First-principles data

We ran DFT (r2SCAN) on VRh3 (Pm-3m) and found that its elastic stiffness coefficient c44 is 213.3 GPa, its VRH Poisson's ratio is 0.245, its aggregate compressional wave velocity V_P is 6.763 km s⁻¹, its v_t (polycrystal) is 3.928 km s⁻¹ and its Debye characteristic temperature from elastic data is 545.9 K.
When Zr3Mn3Bi2 (R32) is calculated with SevenNet-0 (machine-learned potential), the elastic stiffness coefficient c44 is 34.38 GPa.
We ran DFT (r2SCAN) on body-centered cubic molybdenum and found that its elastic stiffness coefficient c44 is 107.0 GPa, its VRH Poisson's ratio is 0.299, its aggregate compressional wave velocity V_P is 6.622 km s⁻¹, its v_t (polycrystal) is 3.547 km s⁻¹ and its Debye characteristic temperature from elastic data is 471.2 K. In the lab, it shows a C44 of 109.2 GPa (bcc, 298 K), a Poisson's ratio of 0.293 (bcc), a longitudinal speed of sound of 6475 m/s (293 K), a transverse speed of sound of 3.489 km/s (bcc, polycrystal) and a Debye temperature of 470 K (calorimetric, low-temperature limit).
We ran PET-OMat-S (machine-learned potential) on GaAlNP (P3m1) and found that its elastic stiffness coefficient c44 is 51.52 GPa, its VRH Poisson's ratio is 0.269, its empirically predicted hardness H_V is 9.157 GPa, its aggregate compressional wave velocity V_P is 7.098 km s⁻¹, its v_t (polycrystal) is 3.989 km s⁻¹ and its Debye characteristic temperature from elastic data is 530.8 K.
We ran PET-OMAD-S (machine-learned potential) on Ni2NH (P-4m2) and found that its elastic stiffness coefficient c44 is 46.94 GPa, its VRH Poisson's ratio is 0.348, its aggregate compressional wave velocity V_P is 6.092 km s⁻¹, its v_t (polycrystal) is 2.943 km s⁻¹ and its Debye characteristic temperature from elastic data is 492.7 K.
When AlCN2 (P63/mmc) is calculated with PET-OMAD-S (machine-learned potential), the elastic stiffness coefficient c44 is 153.0 GPa.
We ran PET-MAD-S 1.6 (machine-learned potential) on MgCd2SeTe2 (P3m1) and found that its elastic stiffness coefficient c44 is 11.66 GPa, its VRH Poisson's ratio is 0.349, its aggregate compressional wave velocity V_P is 3.392 km s⁻¹, its v_t (polycrystal) is 1.634 km s⁻¹ and its Debye characteristic temperature from elastic data is 171.5 K.
When wurtzite AlN (P63mc) is calculated with PET-OMat-S (machine-learned potential), the elastic stiffness coefficient c44 is 110.5 GPa. Experimentally, it has a C44 of 125 GPa.
We ran DFT-PBEsol on Heusler TiAlRu2 (Fm-3m) and found that its elastic stiffness coefficient c44 is 102.3 GPa, its VRH Poisson's ratio is 0.308, its aggregate compressional wave velocity V_P is 6.569 km s⁻¹, its v_t (polycrystal) is 3.460 km s⁻¹ and its Debye characteristic temperature from elastic data is 481.8 K.
We ran SevenNet-0 (machine-learned potential) on GeSi7C8 (R3m) and found that its elastic stiffness coefficient c44 is 102.2 GPa, its VRH Poisson's ratio is 0.259, its empirically predicted hardness H_V is 17.67 GPa, its aggregate compressional wave velocity V_P is 10.07 km s⁻¹, its v_t (polycrystal) is 5.749 km s⁻¹ and its Debye characteristic temperature from elastic data is 863.0 K.
When Zn3SeTe2 (I-4m2) is calculated with Stillinger-Weber (force field), the elastic stiffness coefficient c44 is 31.36 GPa, the VRH Poisson's ratio is 0.320, the aggregate compressional wave velocity V_P is 4.310 km s⁻¹, the v_t (polycrystal) is 2.216 km s⁻¹ and the Debye characteristic temperature from elastic data is 247.9 K.
When InBNP (P3m1) is calculated with PBE+D3 (remark: doubtful), the elastic stiffness coefficient c44 is 52.13 GPa, the VRH Poisson's ratio is 0.254, the aggregate compressional wave velocity V_P is 6.784 km s⁻¹, the v_t (polycrystal) is 3.898 km s⁻¹ and the Debye characteristic temperature from elastic data is 535.0 K.
We ran PET-OMat-S+D3(BJ) (machine-learned potential) on ordered Cd0.5Hg0.5Se (P3m1) and found that its elastic stiffness coefficient c44 is 11.46 GPa, its VRH Poisson's ratio is 0.377, its aggregate compressional wave velocity V_P is 3.157 km s⁻¹, its v_t (polycrystal) is 1.405 km s⁻¹ and its Debye characteristic temperature from elastic data is 153.3 K.
We ran DFT-PBEsol on CsGaF4 (I-4m2) and found that its elastic stiffness coefficient c44 is 9.15 GPa.
We ran SevenNet-l3i5 (machine-learned potential) on LiCu2Zn (P4/mmm) and found that its elastic stiffness coefficient c44 is 45.28 GPa, its VRH Poisson's ratio is 0.343, its aggregate compressional wave velocity V_P is 4.418 km s⁻¹, its v_t (polycrystal) is 2.162 km s⁻¹ and its Debye characteristic temperature from elastic data is 309.4 K.
We ran PET-OMat-S+D3(BJ) (machine-learned potential) on Bi3Te2S (P-3m1) and found that its elastic stiffness coefficient c44 is 23.48 GPa.
We ran PET-OMat-S (machine-learned potential) on SrMnPb2 (I4/mmm) (remark: not the ground state) and found that its elastic stiffness coefficient c44 is 11.55 GPa, its VRH Poisson's ratio is 0.296, its aggregate compressional wave velocity V_P is 2.439 km s⁻¹, its v_t (polycrystal) is 1.314 km s⁻¹ and its Debye characteristic temperature from elastic data is 139.2 K.
When AuCu3-type LuGa3 is calculated with DFT (r2SCAN), the elastic stiffness coefficient c44 is 44.78 GPa, the VRH Poisson's ratio is 0.259, the aggregate compressional wave velocity V_P is 3.983 km s⁻¹, the v_t (polycrystal) is 2.273 km s⁻¹ and the Debye characteristic temperature from elastic data is 286.9 K. Measurements on it find a Debye temperature of 232 K (cubic AuCu3-type, single crystal, calorimetric, specific heat).
We ran GFN1-xTB (tight binding) on Bi6Te5Se (P3m1) and found that its elastic stiffness coefficient c44 is 50.83 GPa.
When SnTiS4 (P-3m1) is calculated with SevenNet-l3i5+D3(BJ) (machine-learned potential), the elastic stiffness coefficient c44 is 15.60 GPa and the VRH Poisson's ratio is 0.254.
We ran GFN1-xTB (tight binding) on Ga5Al2P2As5 (R3m) and found that its elastic stiffness coefficient c44 is 27.73 GPa.
When Li2AuGa (F-43m) is calculated with DFT-PBEsol, the elastic stiffness coefficient c44 is 59.59 GPa and the VRH Poisson's ratio is 0.302.
We ran MACE-MPA-0 (machine-learned potential) on ordered In0.5Ga0.25Al0.25O (P-3m1) and found that its elastic stiffness coefficient c44 is 35.78 GPa, its VRH Poisson's ratio is 0.289, its aggregate compressional wave velocity V_P is 5.903 km s⁻¹, its v_t (polycrystal) is 3.218 km s⁻¹ and its Debye characteristic temperature from elastic data is 454.8 K.
We ran PET-OMat-S (machine-learned potential) on Fe2CoMn (R-3m) and found that its elastic stiffness coefficient c44 is 82.83 GPa, its VRH Poisson's ratio is 0.126, its aggregate compressional wave velocity V_P is 4.946 km s⁻¹, its v_t (polycrystal) is 3.236 km s⁻¹ and its Debye characteristic temperature from elastic data is 482.1 K.